Calculated properties

Calculations on La2MnO4 [I4/mmm] (at 16 GPa) with r2SCAN meta-GGA yield a calculated band gap of 0.6 eV.
With HSE06 hybrid DFT, we obtain for Sr3Ti2SnO9 [P-3m1] (-2.4% uniaxial strain along [11-20]) a calculated band gap of 4.1 eV.
With HSE06 hybrid DFT, we obtain for GeSi5Sn2 [Cmm2] a calculated band gap of 0.7 eV.
Calculations on Hf2Si [P63/mmc] with HSE06 hybrid DFT yield a calculated band gap of 0.0 eV.
With HSE06 hybrid DFT, we obtain for ScZrTaO6 [P42nm] (+2.4% biaxial strain in the (001) plane, other dimensions held) a calculated band gap of 4.8 eV.
With r2SCAN meta-GGA, we obtain for AsIn7N2P4 [R3m] (-2.25% [11-20] uniaxial strain) a calculated band gap of 0.0 eV.
Experimentally, unstrained Bi2Te3 (rhombohedral tetradymite, R-3m) has a band gap of 0.15 eV (spectroscopy). Calculations on tellurobismuthite (Bi2Te3) (+3% strain along [11-20], no Poisson relaxation) with HSE06+D3(BJ) yield a calculated band gap of 0.5 eV.
Calculations on CdAgGaSe2S [P1] with DD-PBE0 yield a calculated band gap of 1.0 eV.
Calculations on GeS5Sb2Sn [R3m] with rVV10 (remark: doubtful: the gap is so narrow that the bands may be crossed or inverted) yield a calculated band gap of 0.1 eV.
With sX-LDA, we obtain for Rb2AuBr [R3m] a calculated band gap of 2.4 eV.
Calculations on C3Si2 [I-4m2] (pressurized to 2.5 GPa) with DD-r2SCANH yield a calculated band gap of 2.4 eV.
With evGW@r2SCAN, we obtain for AsRhTi [F-43m] (-1% [111] uniaxial strain) a calculated band gap of 1.3 eV.